DFT (r2SCAN) gives Ca₂ZrS₂Se₂ (space group I4/mmm) (at 3 GPa) a volume change of -4.376 %.

DFT (r2SCAN) gives CaLa₂O₄ (space group Fd3̄m) a theoretical minimum direct band gap of 4.418 eV.

MACE-MPA-0 (machine-learned potential) gives Ru₃CuAl₂ (space group P3m1) a volume per atom of 13.8 Å³/atom.

MS1 predicts that Fe₅Pb (space group P4/mmm) has a formation enthalpy of 0.23 eV/atom.

DFT (PBEsol) gives SrCu₂O₂ (space group I4₁/amd) (ε_biax = +3% in the (100) plane, all other strains zero) a hole effective mass (harmonic mean over directions) of 0.745 m_e and an E(ε) − E(0) of 14.94 meV/atom.

SCAN predicts that Zr4NiPdP2 (space group Pm) (remark: doubtful: it includes the strain energy of another functional's geometry) has a formation enthalpy of -1.12 eV/atom.

DFT (r2SCAN) predicts that CsRb3P2I10 (space group Pmm2) has a formation enthalpy of -1.04 eV/atom.

DFT (PBEsol) predicts that GaAl5As6 (space group Pmm2) (-1.2% biaxial strain in the (001) plane) has a length of lattice vector a of 3.971 Å, a lattice parameter b of 11.91 Å, a unit-cell parameter c of 5.735 Å, a calculated density of 4.004 g/cm³, an average nearest-neighbor distance ⟨dNN⟩ of 2.448 Å and a shortest center-to-vertex distance in the Al coordination polyhedron of 2.449 Å.

hybrid DFT (HSE06) predicts that CaFeOS (space group P2₁) (in the CaFeOSe lattice) has a theoretical electronic band gap of 2.87 eV. When unstrained CaFeOS (polar hexagonal layered, CaZnOS type, P63mc) is measured, the band gap is 1.43 eV (powder, diffuse reflectance UV-visible spectroscopy).

DFT (PBEsol) gives YPdGeSi (space group Cmcm) ((010) biaxial strain, ε = +0.5%) a volume per atom of 18.4 Å³/atom.

DFT (r2SCAN) gives Cd₃ZnSTe₃ (space group R3m) a length of lattice vector a of 4.434 Å, a unit-cell parameter c of 43.64 Å, a calculated density of 5.479 g/cm³ and an average nearest-neighbor distance ⟨dNN⟩ of 2.660 Å.

DFT (PBEsol) predicts that Zr₄CN₃ (space group Cmmm) has a theoretical electronic band gap of 0.00 eV.

SevenNet-0 (machine-learned potential) gives Ca2TaPt4Si3 (space group P-4m2) a Hill-averaged shear modulus GH of 28.29 GPa, a VRH Young's modulus of 79.86 GPa, a second-order elastic constant C11 of 177.0 GPa, a second-order elastic constant C12 of 122.7 GPa, a second-order elastic constant C13 of 138.8 GPa and a second-order elastic constant C33 of 212.0 GPa.

hybrid DFT (HSE06) gives PtSi₂ (space group Pnnm) a volume per atom of 15.7 Å³/atom.

rigid-ion Morse (force field) gives BaZn₂Si₂O₇ (space group Cmcm) (+1.5% [100]/[001] shear strain) (remark: doubtful: it relaxed to a cell whose proportions differ from the given one's by over 8%) an E(ε) − E(0) of 0.539 meV/atom and a τ of 0.857 GPa.

DFT (PBEsol) gives V₈Cr (space group I4/mmm) a DOS within ~0.2 eV of EF of 1.580 states/eV per atom, a Hill-averaged shear modulus GH of 36.79 GPa, a VRH Young's modulus of 104.1 GPa, a second-order elastic constant C11 of 317.8 GPa, a second-order elastic constant C12 of 151.2 GPa and a second-order elastic constant C13 of 145.6 GPa.